Calculated properties

HSE06@PBE gives a sheet of PbBr2 (space group P63mc) (1 layer) a theoretical energy band gap of 3.7 eV. Experiment gives bulk PbBr2 (Pnma) an optical gap of 3.97 eV (8 K, polarized reflectance).
DFT-PBEsol gives a monoclinic Bi2Sn2Ni3(001) slab (space group C2/m) (film thickness 10.4 Å) a theoretical energy band gap of 0.0 eV.
DFT-PBE gives a trigonal GaAl2As3(11-20) slab (space group P3m1) (film thickness 8.0 Å) a theoretical energy band gap of 1.1 eV.
HSE06@PBE predicts that a sheet of Hf2ZrSe2S4 has a theoretical energy band gap of 1.6 eV.
HSE06@PBE gives monoclinic Ga2BaAs2 (space group P21/c) a theoretical energy band gap of 1.8 eV.
DFT-PBEsol gives an orthorhombic AuCa3(100) slab (space group Pnma) (film thickness 7.8 Å) a theoretical energy band gap of 0.0 eV.
r2SCANh gives tetragonal ordered Sc0.5Al0.5N (space group P-4m2) a theoretical energy band gap of 3.3 eV.
DFT-PBEsol predicts that the (11-20) surface of GaAlN2 (space group P3m1) (9.4 Å film) has a theoretical energy band gap of 2.3 eV.
DFT (LDA) gives SnSiC2 (space group P-4m2) a theoretical energy band gap of 1.1 eV.
DFT (LDA) gives trigonal lanthanum yttrium oxide (LaYO3) (space group P3m1) a theoretical energy band gap of 4.0 eV.
DFT (LDA) predicts that a 2D sheet of rhombohedral Nb2CS2 (space group R-3m) (3 ML) has a theoretical energy band gap of 0.0 eV. When bulk Nb2CS2 (MXene) is measured, the band gap is 0 eV (a metal, no gap).
PW91 gives KF (space group Fm-3m) a theoretical energy band gap of 6.4 eV. When it is measured, the band gap is 10.8 eV.
HSE06@PBE gives orthorhombic SiS2 (space group Ibam) a theoretical energy band gap of 3.6 eV.
HSE06@PBE gives the (11-20) surface of GaAlO3 (space group R3c) (4.9 Å film) a theoretical energy band gap of 3.7 eV. Experimentally, GaAlO3 (alloy, R-3c) has a band gap of 6.45 eV (film, XPS energy-loss onset).
DFT-HSE06 predicts that a 2D sheet of monoclinic CaMg2Cl6 (space group C2/m) (2 ML) has a theoretical energy band gap of 6.9 eV.
optB88-vdW predicts that HfPtS2Se2 (space group Pm) has a theoretical energy band gap of 0.6 eV.
revPBE gives a (0001)-oriented surface of hexagonal indium (In) (space group P63/mmc) (film thickness 19.4 Å) a theoretical energy band gap of 0.0 eV. Measurements on bulk In (phase not stated) find a band gap of 0 eV (a metal, no gap).
DFT (LDA) gives monoclinic ordered W0.5Mo0.5Te2 (space group Cm) a theoretical energy band gap of 0.8 eV.
DFT-PBEsol gives triclinic Rb4B4Se9S3 (space group P1) a theoretical energy band gap of 1.6 eV.
PBEsol0 gives monoclinic SnPb2GeCl8 (space group P2/m) a theoretical energy band gap of 4.1 eV.
DFT-PBEsol predicts that the (010) surface of Sb2SeTe2 (space group C2/m) (6.3 Å film) has a theoretical energy band gap of 0.3 eV. Measurements on bulk Sb2SeTe2 (alloy, R-3m) find a band gap of 0.42 eV (98 K, FTIR).
DFT-HSE06 predicts that a 2D sheet of Ge3Sb6Se2STe9 has a theoretical energy band gap of 0.4 eV.
DFT-r2SCAN gives the (111) surface of YTh3 (space group Pm-3m) (8.6 Å film) a theoretical energy band gap of 0.0 eV.
DFT-PBEsol gives Al4AsP3 (space group P-43m) a theoretical energy band gap of 1.2 eV.
DFT-PBEsol predicts that a (010)-oriented surface of monoclinic GST-225 (Ge2Sb2Te5) (space group Cm) (film thickness 6.0 Å) has a theoretical energy band gap of 0.5 eV. As measured, bulk Ge2Sb2Te5 (hexagonal) has an optical gap of 0.5 eV (indirect, r = 2, approximate, Tauc plot).
DFT-PBEsol gives a slab model of the (0001) surface of SnFe3 (thickness ≈ 8 Å, Ge substituted for the outermost Sn) a theoretical energy band gap of 0.0 eV.
DFT-PBEsol predicts that Pt3Au (space group C2/c) has a theoretical energy band gap of 0.0 eV.
PBE0 gives monoclinic AlSc3YN5 (space group Cm) a theoretical energy band gap of 2.0 eV.
DFT (LDA) predicts that CoAuIn2 (space group Cmmm) has a theoretical energy band gap of 0.0 eV.
DFT (LDA) predicts that a tetragonal SnInCu2Au2(100) slab (space group I4mm) (film thickness 8.0 Å) has a theoretical energy band gap of 0.0 eV.
DFT-PBEsol predicts that a tetragonal Bi2MgO6(100) slab (space group P42/mnm) (film thickness 7.3 Å) has a theoretical energy band gap of 0.8 eV. Experimentally, bulk Bi2MgO6 (P42/mnm) has an optical gap of 1.61 eV (diffuse reflectance).
LAK predicts that monoclinic ordered Ta0.6Nb0.4C (space group Cm) has a theoretical energy band gap of 0.0 eV.